First-principles data

1. tellurium trioxide (TeO$_{3}$) (R$\bar{3}$c), -0.8% biaxial strain in the (10-10) plane: GGA-PBEsol calculated band gap 1.44 eV; vs experiment: unstrained TeO3 (VF3-type rhombohedral (phase I, beta-TeO3), R-3c): band gap = 3.25 eV (powder)
2. Sn$_{2}$Pb$_{3}$CdSe$_{4}$Te$_{2}$ (C2): evGW0@r²SCAN calculated band gap 0.31 eV
3. Zn$_{6}$SeTe$_{5}$ (P$\bar{4}$m2): TASK calculated band gap 2.57 eV
4. MgZr$_{4}$Sc (Cmmm): HSE calculated band gap 0.00 eV
5. Ag2CdSnSTe3 (Cm), -3% uniaxial strain along [010], other dimensions held: LDA (remark: doubtful: the gap is so narrow that the bands may be crossed or inverted) calculated band gap 0.03 eV
6. Al$_{2}$PtMo (P4/mmm), -3% biaxial strain in the (001) plane, other dimensions held: GGA-PBEsol calculated band gap 0.00 eV
7. Pt$_{2}$SrAs$_{2}$ (I4/mmm): GGA-PBEsol calculated band gap 0.00 eV; vs experiment: Pt2SrAs2 (incommensurate orthorhombic variant of CaBe2Ge2 type): band gap = 0 eV (a metal, no gap)
8. CaCu2SiS4 (I-42m), +1.6% uniaxial strain along [100]: HSE calculated band gap 3.09 eV
9. tantalum pentoxide (Ta$_{2}$O$_{5}$) (Cmmm), +4.5% shear strain between [001] and [100]: WC calculated band gap 2.17 eV; vs experiment: unstrained Ta2O5 (phase not stated): band gap = 3.9 eV
10. PtLuP (P$\bar{6}$m2), on the lattice of YPtP: HSE calculated band gap 0.00 eV
11. In$_{2}$Tl$_{3}$Cl$_{2}$Br$_{3}$ (Cm), -1.2% biaxial strain in the (001) plane: r²SCAN calculated band gap 1.89 eV
12. ZrLi$_{2}$KCsSe$_{4}$ (P2), -3% uniaxial strain along [100]: GLLB-SC calculated band gap 4.24 eV
13. VTi$_{3}$C$_{2}$ (R$\bar{3}$m): r²SCAN calculated band gap 0.00 eV
14. AlGa$_{2}$PSb$_{2}$ (Imm2), on the lattice of Ga2AlPAs2: GGA-PBEsol calculated band gap 0.27 eV
15. PtSr$_{2}$TeO$_{6}$ (C2/m): HSE calculated band gap 3.24 eV
16. rock-salt strontium oxide (Fm$\bar{3}$m): GW (G0W0@LDA) calculated band gap 5.36 eV; vs experiment: band gap = 5.7 eV
17. zinc-blende Sn$_{0.5}$Si$_{0.5}$: HSE calculated band gap 1.06 eV
18. Sn$_{4}$NiPd (P4/mmm), at 6 GPa: GGA-PBEsol calculated band gap 0.00 eV
19. AuAsCO (P2$_{1}$/m): DSH calculated band gap 2.46 eV
20. IrPbKH$_{6}$ (P3m1): HSE calculated band gap 2.75 eV
21. Ga$_{5}$InAs$_{6}$ (P31m), -3% uniaxial strain along [11-20]: GGA-PBEsol (remark: doubtful: the gap is so narrow that the bands may be crossed or inverted) calculated band gap 0.11 eV
22. Zr$_{3}$Lu (Pmm2): HSE calculated band gap 0.00 eV
23. AgRbTe (P$\bar{6}$m2), on the lattice of CsAgTe: vdW-DF3-opt2 calculated band gap 0.19 eV
24. B$_{5}$PAsSb$_{3}$ (Imm2), at 1 GPa: GGA-PBEsol calculated band gap 0.00 eV